Calculated properties

Within r²SCAN, a sheet of MgCdCl4 is found to have a lowest zone-centre optic mode frequency (negative when imaginary) of 73.50 cm⁻¹. Within mBJ, kutnohorite CaMnC2O6 is found to have a max. atomic spin moment m_s of 4.591 Bohr magnetons. tetragonal LaBiAl2O6 (I-42m) (+1.5% (001) biaxial strain) was studied in PBE, where its volume equals 11 Å3/atom. Within PBE, orthorhombic Fe2MnPt3Ni2 (Pmmm) is found to have an electronic DOS in a window of about ±0.2 eV centered on the Fermi energy of 0.768 states/eV per atom, a spin polarisation in the vicinity of the Fermi level of -42.35 % and a max. atomic spin moment m_s of 3.616 Bohr magnetons. Sr2PdO3 (Immm) (-0.75% biaxial strain in the (100) plane) was studied in PBE (remark: without LO-TO splitting), where its highest Γ-point phonon frequency equals 625 cm⁻¹. Within PBEsol, SiO2 (Ima2) (+2.25% biaxial strain in the (100) plane) is found to have an elastic strain energy of 1.507 meV atom⁻¹ and an average in-plane normal stress (+ tensile, − compressive) of 0.604 GPa. monoclinic MgCd2Zn2O5 (C2/m) was studied in PBE (remark: doubtful: the gap is so narrow that the bands may be inverted), where its reciprocal of the direction-averaged inverse hole effective mass equals 1.132 m₀. Experiment gives NiSi (Pnma) a = 5.175, b = 3.332, c = 5.609 Å (diffraction, on the paper's own axes) and a density of 5.99 g/cm³. MnP-type NiSi (Pnma) was studied in PBEsol, where its unit-cell edge length a equals 5.119 angstrom, its unit cell dimension b equals 3.350 angstrom, its unit cell dimension c equals 5.508 angstrom, its mass density equals 6.102 g/cm3, its mean nearest-neighbour distance equals 2.265 angstrom and its shortest Si nearest-neighbour distance equals 2.265 angstrom. Within r²SCAN, orthorhombic NbMnC (Pnc2) (uniaxially strained by +3.6% along [001], zero transverse strain) is found to have a net magnetization of 0.7 μB/atom. Within SevenNet-l3i5 (machine-learned potential), tetragonal CoIr2NiAl4 (I4mm) (remark: doubtful: it relaxed to a cell whose proportions differ from the given one's by over 8%) is found to have a lowest zone-centre optic mode frequency (negative when imaginary) of 94.07 cm⁻¹. Measurements on SiC (α, P63mc) find an electron mass of 0.6 m_e (averaged effective mass). Within LDA, 27R-SiC (R3m) is found to have a m_e* of 0.38 m₀. Measurements on SbNbO4 (Pna21) at ambient pressure find a volume of 13.47 Å³/atom (diffraction). orthorhombic SbNbO4 (Cmmm) (under 12 GPa pressure) was studied in r²SCAN, where its volume equals 12 Å3/atom. ScHfCo4 (F-43m) was studied in SevenNet-0 (machine-learned potential) (remark: without LO-TO splitting), where its highest Γ-point phonon frequency equals 313 cm⁻¹. trigonal Bi2TaSe3 (P3m1) was studied in PBE+D3(BJ), where its mass density equals 9.358 g/cm3, its mean nearest-neighbour distance equals 2.766 angstrom, its unit-cell edge length a equals 3.585 angstrom, its unit cell dimension c equals 26.65 angstrom and its mean first-shell distance at the Ta site equals 2.615 angstrom. cubic In2O (Pn-3m) was studied in PBE (remark: without LO-TO splitting), where its highest Γ-point phonon frequency equals 255 cm⁻¹. Within vdW-DF-cx, rhombohedral Zn2SnGeO6 (R3) (+1.6% (0001) biaxial strain, out-of-plane dimension fixed) is found to have a m_e* of 0.18 m₀.